DFT results

crystal; symmetry; case; theory; remark; result; experiment
Ir2TaB4; Immm; -; LAK; doubtful: it includes the strain energy of another functional's geometry; E_f -0.38 eV per atom; -
CuPd2Zn; Fm-3m; -; TPSS; -; "mean density of states in a window of roughly ±0.2 eV centred on EF 0.170 states/eV per atom; average Fermi velocity 9.725 10⁵ m/s"; -
In2RbClBr2; I4/mmm; -; mBEEF; -; V/N 38.1 Å^3/atom; -
AgSr2As; R-3m; -; PET-OMat-S (machine-learned potential); without LO-TO splitting; highest phonon wavenumber at q = 0 (without LO–TO splitting) 145 cm^-1; -
MgHg2Zn3S6; P3m1; at 2 GPa; GW (G₀W₀@HSE06); -; theoretical electronic band gap 2.24 eV; -
AuYS2; P2/m; -; r2SCAN; doubtful; "direction-averaged optical dielectric constant 8.047; polarization-averaged long-wavelength refractive index 2.837"; -
Al2In2N2PAs; Cm; -; HSE06; -; V/N 17.9 Å^3/atom; -
PdTl2Cl3Br; Amm2; -1.6% [001] uniaxial strain; r2SCAN; without LO-TO splitting; highest phonon wavenumber at q = 0 (without LO–TO splitting) 314 cm^-1; -
Sn2TlPtBa; Imm2; -; MACE-MPA-0 (machine-learned potential); -; V/N 28.6 Å^3/atom; -
Al2Mo3Nb3C4; P3m1; -; PET-MAD-S 1.6 (machine-learned potential); -; "C44 144.2 GPa; Voigt-Reuss-Hill Poisson ratio ν_VRH 0.245; vL (polycrystal) 7.003 km/s; polycrystalline shear wave velocity 4.071 km/s; elastic-constant Debye temperature TD 572.1 K"; -
Cu2GeS2Se; Imm2; -; r2SCAN; -; lowest zone-centre optic mode frequency (negative when imaginary) 68.23 cm^-1; -
AlMgB4; P6/mmm; 1/1 superlattice; PBEsol; -; "density ρ 2.947 g/cm^3; average distance from each atom to its closest neighbor 1.974 Å; a 3.029 Å; cell parameter along the c axis 6.700 Å; mean interatomic distance between magnesium and its 12 nearest neighbouring atoms 2.498 Å; mean interatomic distance between aluminum and its 12 nearest neighbouring atoms 2.349 Å"; AlMgB4 (P6/mmm): a = 3.047, c = 6.724 Å (298 K, synchrotron X-ray powder diffraction)
Cd2AgSc; Fm-3m; -; HSE03; -; theoretical electronic band gap 0.00 eV; -
PdNi3; Pm-3m; at the lattice parameters of Ni3Fe; PBEsol+SOC; -; total magnetic moment per atom 0.58 μB per atom; unstrained Ni0.75Pd0.25 (alloy, Fm-3m): saturation moment per atom = 0.59 μB
GeCl2; Pnma; -; SCAN+rVV10; -; V/N 28.9 Å^3/atom; -
InCdAsS; R3m; -; LDA; -; lowest zone-centre optic mode frequency (negative when imaginary) 41.61 cm^-1; -
SnHfGe2O8; I-4; -; HSE06; -; theoretical electronic band gap 4.25 eV; -
AlScCO; P63mc; -; WC; -; theoretical electronic band gap 1.14 eV; -
N; P63/mmc; at p = 0.5 GPa; r2SCAN+D3(BJ); doubtful: two programs disagree under rVV10; V/N 19.4 Å^3/atom; -
IrPdO4; Cmmm; +1.5% biaxial strain in the (001) plane; HSE06; -; total magnetic moment per atom 0.23 μB per atom; -
Ta4P4Te3Se; C2; -; r2SCAN; -; "density ρ 9.386 g/cm^3; average distance from each atom to its closest neighbor 2.654 Å; a 6.225 Å; lattice constant b 12.81 Å; cell parameter along the c axis 6.223 Å; cell angle beta (conventional cell) 111.0 degrees"; -
Al2CuNiCo; P3m1; -; vdW-DF-cx; -; E_f -0.27 eV per atom; -
BiPbCsBr6; P312; -; PBEsol; -; E_f -1.19 eV per atom; -
wurtzite CdSe; -; at p = 8 GPa; LDA; -; theoretical electronic band gap 0.63 eV; CdSe (P63mc): band gap = 1.75 eV (n-type)
Rb4CsI5; Immm; -; r2SCAN+D3(BJ)-ATM; -; V/N 51.1 Å^3/atom; -
AlNi2Pd; P4/mmm; -; LDA; -; total magnetic moment per atom 0.11 μB per atom; -
Zn2PbCs2Se3S; Cm; -; PET-OMat-S (machine-learned potential); -; bulk modulus K 22 GPa; -
D019 Co3W; P63/mmc; under uniaxial strain of -3% in the [0001] direction, other dimensions fixed; r2SCAN+rVV10; -; total magnetic moment per atom 0.27 μB per atom; -
Rb2Na2MgZn3As4; Fmm2; -; BEEF-vdW; -; theoretical minimum direct band gap 0.193 eV; -
TiO3; P63/mmc; -; LDA+U; -; mean density of states in a window of roughly ±0.2 eV centred on EF 0.247 states/eV per atom; -
cinnabar CdTe; P3121; (10-10) biaxial strain, ε = -1.2%; r2SCAN; -; lowest zone-centre optic mode frequency (negative when imaginary) 15.80 cm^-1; -
Ba2Sb; Fm-3m; -; HSEsol; -; lowest zone-centre optic mode frequency (negative when imaginary) 78.87 cm^-1; -